According to SG4, Ca6Si2O (Fm-3m, #225) has a volume per atom of 23.7 Å³/atom.

At the PBEsol level, V4SiTe8 (F-43m, #216) shows a volume per atom of 23.8 Å³/atom.

According to MACE-MPA-0 (machine-learned potential), HfTi2C3 (P3m1) (remark: doubtful) has a volume per atom of 13.0 Å³/atom.

At the PET-MAD-S 1.6+D3(BJ) (machine-learned potential) level, CaNaP (P-62m, #189) shows a volume per atom of 22.0 Å³/atom.

At the PBEsol level, KTlBr2 (P4/mmm) shows a volume per atom of 35.2 Å³/atom.

According to MACE-MPA-0+D3(BJ) (machine-learned potential), AsSI (C2/m) has a volume per atom of 27.6 Å³/atom.

According to MS-PBEl, AlCuNiZr (F-43m, #216) (+0.75% biaxial strain parallel to (001)) has a volume per atom of 14.6 Å³/atom.

At the r²SCAN-L level, In3SbSe2 (I4/mmm, #139) (+0.8% axial strain in the [110] direction) shows a volume per atom of 26.6 Å³/atom.

According to HSE06, CuNi3 (I4/mmm, #139) has a volume per atom of 11.1 Å³/atom.

According to CHGNet 0.3.0 (machine-learned potential), tungsten(VI) oxide (WO3) (Pbcn, #60) (-0.5% axial strain in the [100] direction) (remark: doubtful: the cells may differ in a second way, such as a distortion that only some of them made, so their differences needn't come from the stated change) has a volume per atom of 14.5 Å³/atom. Experiment gives unstrained WO3 (P21/c) a volume of 13.22 Å³/atom (diffraction).

According to HSE06, W3MoO12 (Pm, #6) (+0.8% biaxial strain parallel to (001)) has a volume per atom of 14.0 Å³/atom.

According to MS-PBEl, Ga4V2Hf (I4/mmm, #139) has a volume per atom of 15.2 Å³/atom.

According to PET-MAD-S 1.6+D3(BJ) (machine-learned potential), Cd5HgS4Te2 (R3, #146) has a volume per atom of 28.0 Å³/atom.

According to PET-OMAD-S (machine-learned potential), Bi6Ag3PtNi2 (R-3, #148) (+1% biaxial strain parallel to (0001)) has a volume per atom of 22.8 Å³/atom.

At the PET-OMat-S (machine-learned potential) level, lithium indium telluride (LiInTe2) (P3m1, #156) shows a volume per atom of 30.7 Å³/atom.

According to PET-MAD-S 1.6 (machine-learned potential), ZnK3F6 (P-1, #2) (+3% biaxial strain parallel to (001)) has a volume per atom of 16.4 Å³/atom.